Al4PAs3 (space group No. 8), biaxially strained by -1.5% in the (001) plane by PBE0@PBE => computed direct band gap 3.170 eV
CrPtS4 (space group No. 10) by rVV10 (remark: without LO-TO splitting) => highest-frequency Γ mode without LO–TO splitting 317 1/cm
defect chalcopyrite cadmium gallium telluride by WC => volume per atom 31 Å³/atom [experiment: volume = 31.32 Å³/atom (diffraction)]
copper monoxide (space group No. 131), +3% shear, axes [110] and [001] by MACE-MPA-0 (machine-learned potential) => strain energy per atom 0.487 meV per atom, shear stress 0.460 GPa
HfVSe4, sheet, +1% uniaxial strain along a shortest lattice vector, other dimensions held by PBEsol => density of electronic states g(E) within roughly 0.2 eV on either side of the Fermi level 0.474 states/eV per atom, spin polarization near the Fermi level 76.88 %, largest on-site spin moment 1.140 μ_B, strain energy per atom 0.693 meV per atom, σ2D (uniaxial, tensile positive) 0.667 N/m
metallic silver (space group No. 225) by PBEsol => C44 53.11 GPa [experiment: C44 = 45.5 GPa (cubic, single crystal, 298 K, adiabatic)]
ThSbS (space group P4/nmm), on the lattice of ThSbSe by SevenNet-0 (machine-learned potential) (remark: without LO-TO splitting) => highest-frequency Γ mode without LO–TO splitting 253 1/cm
IrCuAl2 (space group P63mc), +2.4% uniaxial strain along [1-100] by PBEsol => volume per atom 15 Å³/atom